Q: What does DFT (PBEsol) give for Cd4ClIP6 (space group C2)?
A: The longitudinal speed of sound in a polycrystal is 4.159 km/s, the transverse speed of sound in a polycrystal is 2.300 km/s and the elastic Debye temperature is 269.3 K.

Task: estimate the DFT (PBEsol) result for GeHf2O8Zr (space group Pmm2).
Answer: mean electron mass 0.72 m_e

Task: estimate the PET-MAD-S 1.6+D3(BJ) (machine-learned potential) result for a sheet of CdCl2 (space group R-3m) (1 layer).
Answer: cleavage energy 0.2 J/m2

Q: What does rSCAN give for a neutral Li vacancy in BaLi2O7Ta2 (space group I4/mmm) (24-atom supercell, referenced to the pure elements) (remark: doubtful: it includes the strain energy of another functional's geometry)?
A: The defect formation energy is 5.4 eV.

Q: What does DFT (PBEsol) give for a (0 1 0)-oriented surface of GeSi3W2 (space group Cmmm) (d_slab = 4.0 Å)?
A: The calculated band gap is 0.0 eV.

Task: estimate the DFT (PBEsol) result for GeN4SiZn2 (space group Pc).
Answer: mean electron mass 0.26 m_e

Task: estimate the MACE-MPA-0 (machine-learned potential) result for AlN (space group Fm-3m).
Answer: highest zone-centre vibration of the computed cell 712.8 cm⁻¹

Task: estimate the DFT (PBEsol) result for a (0 1 0)-oriented surface of Co5Ir (space group Cmmm) (d_slab = 15.8 Å).
Answer: density of states within about 0.2 eV of the Fermi level 1.520 states/eV per atom, spin polarisation near the Fermi level -31.96 % and largest spin moment on one atom 1.774 μB

Task: estimate the DFT (PBEsol) result for the (001) surface of rock-salt AlAs (space group Fm-3m) (13.1 Å film).
Answer: surface energy 0.5 J/m2

Q: What does DFT (PBEsol) give for Ge3N8Si2Sn (space group Pm)?
A: The mean electron mass is 0.31 m_e.

Q: What does DFT (PBE) give for Br3CdCl3Cs2Zn (space group P3m1)?
A: The energy of formation is -1.4 eV/atom.

Task: estimate the rev-vdW-DF2 result for a substitutional Br impurity at the Te site (site 1 of 3) in Mo2SeTe3 (space group P3m1) (1/12 substitution).
Answer: substitution energy 0.4 eV

Task: estimate the PET-OMat-S (machine-learned potential) result for beta-As2Ni.
Answer: energy of formation -0.3 eV/atom

Q: What does DFT (PBEsol) give for CrN3Ti2 (space group C2/m)?
A: The net moment is 0.3 μB/atom.

Task: estimate the DFT (PBEsol) result for a (11-20)-oriented surface of C2SiTa (space group P63mc) (d_slab = 8.0 Å).
Answer: surface energy 2.1 J/m2

Task: estimate the EAM (force field) result for Au7W (space group Im-3m) (remark: doubtful: the cell and its end members may not have kept one structure).
Answer: energy of mixing from W and Au in the Im-3m structure 176.3 meV/atom

Task: estimate the DFT (PBEsol) result for CuF6Sn (space group P-1).
Answer: lattice constant a 5.105 Å, lattice constant b 5.197 Å and lattice constant c 5.410 Å

Q: What does DFT (r2SCAN) give for CNNbTi (space group P-1)?
A: The lattice constant a is 3.084 Å, the lattice constant b is 5.344 Å and the lattice constant c is 5.373 Å.

Q: What does DFT (PBEsol) give for a substitutional Hg impurity at the Al site in rhombohedral perovskite AlBiO3 (1/8 substitution)?
A: The lattice constant a is 5.463 Å, the lattice constant c is 13.36 Å, the mean distance from the doped site to its 6 nearest neighbours is 2.319 Å and the change in volume per atom is 4.676 %.

Task: estimate the RPBE result for a (11-20) film of TaN (about 7 Å thick).
Answer: density of states within about 0.2 eV of the Fermi level 0.529 states/eV per atom

Task: estimate the DFT (PBE) result for a (0 1 0)-oriented surface of Sb4SeTe5 (space group Cm) (d_slab = 4.2 Å).
Answer: ionization energy 5.0 eV

Q: What does DFT (PBE) give for a (1 1 0)-oriented surface of CNTaZr (space group P4/mmm) (d_slab = 9.0 Å) (remark: doubtful: it includes the strain energy of another functional's geometry)?
A: The surface energy is 1.4 J/m2.

When Cu2Na2O6Te (C2/m) is measured, a = 5.706, b = 8.675, c = 5.938 Å (single crystal, single-crystal X-ray diffraction, on the paper's own axes).
Task: estimate the DFT (r2SCAN) result for Cu2Na2O6Te (space group C2/m).
Answer: lattice constant a 5.777 Å, lattice constant b 8.648 Å and lattice constant c 5.939 Å

Q: What does PET-OMAD-S (machine-learned potential) give for a neutral Se vacancy (3-fold site) in Nb2Se3 (space group P-1) (Se-rich limit, 30-atom supercell)?
A: The defect formation energy is 2.8 eV.

Q: What does DFT (PBEsol) give for a (11-20)-oriented surface of Pb2SSe (space group R-3m) (d_slab = 6.4 Å) (remark: doubtful: the cell's symmetry or starting geometry may have kept it from a lower structure)?
A: The surface energy is 0.6 J/m2.

Task: estimate the r²SCAN+D3(BJ) result for a substitutional Cl impurity at the O site (site 3 of 3) in O5Ta2 (space group Cmmm) (1/20 substitution) (remark: doubtful: it includes the strain energy of another functional's geometry).
Answer: substitution energy 3.6 eV

Task: estimate the PBE0@PBE result for a free-standing 2D crystal of P2Pd3S8 (space group P-3m1) (1 layer thick).
Answer: electron affinity 4.0 eV

Task: estimate the DFT (PBE) result for S substituting for Cl in rock-salt KCl (space group Fm-3m) (1 in 16).
Answer: net spin moment of the cell 1 μB and largest spin moment on one atom 0.773 μB

Q: What does DFT (r2SCAN) give for a neutral Ti vacancy (site 3 of 3) in C2SiTi (space group P3m1) (simulation box of 36 atoms)?
A: The mean outward shift of the defect site's first shell of neighbours is 0.089 Å and the largest shift of a host atom is 0.214 Å.

Task: estimate the DFT (PBEsol) result for BaSrSi4 (space group P2/m).
Answer: density of states within about 0.4 eV of the Fermi level 0.292 states/eV per atom

Q: What does LAK give for a (0 1 0)-oriented surface of ferroelectric NNaO2 (d_slab = 10.8 Å)?
A: The electron affinity is 4.3 eV.

Q: What does DFT (PBE) give for the (100) surface of SnGeO4 (space group I-4m2) (5.9 Å film)?
A: The electron affinity is 5.3 eV.